When B-Ta2O5 (001) (13.4-Å-thick slab) is calculated with r2SCAN (remark: doubtful: it includes the strain energy of another functional's geometry), the surface energy is 1.78 J/m2.

When Mg2ZnS2Se (100) (Cmc21) (6.0-Å-thick slab) is calculated with PBEsol, the electron affinity is 3.00 eV.

We ran PET-OMAD-S (machine-learned potential) on intermetallic Ir8Cu2Al5Ga (Amm2) and found that its transverse speed of sound in a polycrystal is 2.644 km/s and its elastic Debye temperature is 372.2 K.

When intermetallic Mg3Zr4 (P63/m) is calculated with r2SCAN+SOC, the density of states within about 0.4 eV of the Fermi level is 0.813 states/eV per atom.

When the K_Y defect (15-fold site) in Mn5Si3-type Y5Si3 (1/20 substitution) is calculated with r2SCAN, the density of states within about 0.4 eV of the Fermi level is 0.568 states/eV per atom.

We ran r2SCAN on the F_O defect in rutile-type ZrO2 (P42/mnm) (25% F-doped) and found that its computed widest gap near the Fermi level is 3.358 eV and its computed gap between filled and empty levels is 0.000 eV. When undoped ZrO2 (phase not stated) is measured, the band gap is 5.8 eV.

When Cd substituting for Au in MnPd9Au2 (P4/mmm) (1 in 8) is calculated with r2SCAN+rVV10, the density of states within about 0.4 eV of the Fermi level is 0.883 states/eV per atom, the spin polarisation near the Fermi level is -13.92 %, the net spin moment of the cell is 24.83 μB and the largest spin moment on one atom is 4.268 μB.

When BiPS (P1) is calculated with r2SCAN+D3(BJ) (remark: doubtful: the cells may differ in a second way, such as a distortion that only some of them made, so their differences needn't come from the stated change), the volume is 25.3 Å³/atom.

When the Sr_Bi defect in Bi2Si3O9 (P63/m) (1/4 substitution) is calculated with PBEsol, the substitution energy is -2.31 eV.

When intermetallic Mg3YCu3 (P63/m) is calculated with PET-MAD-S 1.6 (machine-learned potential), the lowest optical phonon at the zone centre (negative if imaginary) is 51.04 cm⁻¹.

We ran LDA on the (11-20) surface of potassium sodium copper telluride KNaCu2Te2 (P-3m1) (4.4-Å-thick slab) and found that its electron affinity is 2.33 eV.

When intermetallic Co3Pd (P63/mmc) is calculated with r2SCAN, the net moment is 1.49 μB/atom.

When the (110) surface of francium potassium yttrium bromide Fr2KYBr6 (Fm-3m) (12.4-Å-thick slab) is calculated with HSE06, the electron affinity is 2.14 eV.

When the Sb_Ge defect in Zr2TiGeO8 (P2) (1/4 substitution) is calculated with r2SCAN+rVV10, the net spin moment of the cell is 1 μB and the largest spin moment on one atom is 0.218 μB.

When the Zn_Ga defect in intermetallic La5Ru2Ga (Fmmm) (1/4 substitution) is calculated with HSE06 (remark: doubtful: the cells may differ in a second way, such as a distortion that only some of them made, so their differences needn't come from the stated change), the substitution energy is 0.68 eV.

When Cu3SbTeSe3 (Cm) is calculated with PBEsol, the density of states within about 0.4 eV of the Fermi level is 0.408 states/eV per atom and the energy of mixing from Cu3SbSe4 and Cu3SbTe4 in the I-42m structure is 7.616 meV/atom.

We ran HSE06 on Na substituting for Ba in Ba2LaRuO6 (P-1) (1 in 6) (remark: not the ground state; doubtful: it includes the strain energy of another functional's geometry) and found that its substitution energy is 4.73 eV.

We ran optB88-vdW on the Lu_Sc defect (5-fold site) in scandium telluride Sc5Te3 (P-31m) (1/30 substitution) and found that its density of states within about 0.4 eV of the Fermi level is 0.907 states/eV per atom.

We ran PBEsol on intermetallic Mg4AgGa5 (101) (P4/mmm) (6.0-Å-thick slab) and found that its computed band gap is 0.00 eV.

When ordered Cd0.8Zn0.2Te (010) (Cm) (4.5-Å-thick slab) is calculated with HSE06, the electron affinity is 3.07 eV.

We ran r2SCAN on the In_Cd defect in intermetallic K2CdSn (Cmcm) (1/8 substitution) and found that its lattice constant a is 10.90 Å, its lattice constant b is 8.695 Å, its lattice constant c is 6.366 Å, its mean distance from the doped site to its 2 nearest neighbours is 2.782 Å and its change in volume per atom is -0.501 %.

When intermetallic ScPd3Au3 (0001) (R-3) (9.3-Å-thick slab) is calculated with r2SCAN, the work function is 4.80 eV.

When intermetallic Mg3IrCu2 (10-10) (P-3m1) (3.8-Å-thick slab) is calculated with r2SCAN (remark: doubtful), the density of states within about 0.2 eV of the Fermi level is 0.301 states/eV per atom.

When intermetallic RhCo2Ni2Al5 (110) (P4/mmm) (6.1-Å-thick slab) is calculated with HSE06, the net moment is 0.23 μB/atom.

When the Si_Ge^{×} defect (site 1 of 2) in GeSi3C3Sn (P3m1) (48 atoms per supercell) is calculated with HSE06, the density of states within about 0.4 eV of the Fermi level is 0.096 states/eV per atom.

We ran PET-MAD-S 1.6 (machine-learned potential) on InGa4NAs4 (11-20) (R3m) (5.9-Å-thick slab) and found that its surface energy is 0.71 J/m2.

When a 2D form of Ga3SeS2 (Cm) (2 ML) is calculated with HSE06+D3(BJ), the computed band gap is 2.72 eV.

When intermetallic Ti5In2Bi (100) (I4/mmm) (6.3-Å-thick slab) is calculated with HISS (remark: doubtful: it includes the strain energy of another functional's geometry), the surface energy is 1.56 J/m2.

We ran rigid-ion Morse (force field) on cubic BaSnO3 (Pm-3m) and found that its shear modulus (Hill average) is 92.23 GPa, its Young's modulus (Hill average) is 230.7 GPa, its elastic constant C11 is 267.3 GPa, its elastic constant C12 is 97.52 GPa, its elastic constant C44 is 97.49 GPa and its Poisson's ratio (Hill average) is 0.251. Experimentally, BaSnO3 (Pm-3m) has a shear modulus of 99.9 GPa (cubic, ceramic), a Young's modulus of 244 GPa (ceramic, 298 K, 95% dense) and a Poisson's ratio of 0.221 (polycrystal, 95% dense, ultrasonic pulse-echo).

We ran r2SCAN on the Sc_Ir^{×} defect in intermetallic Sc3Ir2Cu (P4/mmm) (24 atoms per supercell) and found that its mean outward shift of the defect site's first shell of neighbours is 0.099 Å and its largest shift of a host atom is 0.220 Å.

When intermetallic Mg4Sc5Al (110) (P4/mmm) (9.9-Å-thick slab) is calculated with HISS, the density of states within about 0.2 eV of the Fermi level is 0.895 states/eV per atom.

We ran HSE06 on the manganese cobalt aluminum boride MnCoAlB2 (Amm2) and found that its computed band gap is 0.00 eV.